Calculated properties

compound  space group  system  theory  remark  E<sub>vac</sub> − E<sub>CBM</sub> [eV]  experiment
NaCrF6  Fm-3m  (001) surface, 8.1 Å film  r²SCAN  -  7.63  -
Cd1 Co2 F6(11-20) slab  #162  d<sub>slab</sub> = 10.3 Å  HISS  -  3.59  -
SbS2  -  sheet  HSE06  doubtful: the cell's symmetry or starting geometry may have kept it from a lower structure  3.08  -
S1 Ti1(110) slab  #109  d<sub>slab</sub> = 11.3 Å  r2SCAN+D3(BJ)-ATM  -  3.08  -
Cu1 La3 O6(110) slab  #10  d<sub>slab</sub> = 9.5 Å  HSE06  -  3.77  -
ordered Hg<sub>0.4</sub>Zn<sub>0.6</sub>Se<sub>0.2</sub>Te<sub>0.8</sub>(11-20) slab  #160  d<sub>slab</sub> = 8.7 Å  PBEsol  -  4.09  -
Cl1 Co1 F1  #11  two-dimensional (2D) nanosheet, 2-layer slab  rVV10  -  5.95  -
CoPSe  Pbca  (001) surface, 5.5 Å film  HSE06  -  4.57  -
Ca1 Ge1 Sr1(110) slab  #216  d<sub>slab</sub> = 10.4 Å  PBEsol  -  2.87  -
Se2 Zr1  #166  two-dimensional (2D) nanosheet, 1L  N12-SX  -  4.79  Se2 Zr1 (P-3m1): electron affinity = 5.02 eV ((001) face, photoemission threshold minus known band gap)
Pt1 Te1  -  thin film exposing the (101) face, about 14 Å thick, with selenium in place of the outermost tellurium  SOGGA  -  4.98  -
Bi1 Br1 Ca4 Te2(100) slab  #139  d<sub>slab</sub> = 6.3 Å  rev-vdW-DF2  -  2.91  -
AgZnGaS3  Cm  (010) surface, 9.5 Å film  PBEsol  -  4.11  -
Ag2 F5 Zn1(110) slab  #63  d<sub>slab</sub> = 8.0 Å  HSE06  -  7.31  -
ordered Ga<sub>0.4</sub>Al<sub>0.6</sub>P(100) slab  #5  d<sub>slab</sub> = 4.3 Å  PBEsol  -  4.63  -
As1 P3  #6  two-dimensional (2D) nanosheet, 2-layer slab  HSE06+D3(BJ)  doubtful  3.92  -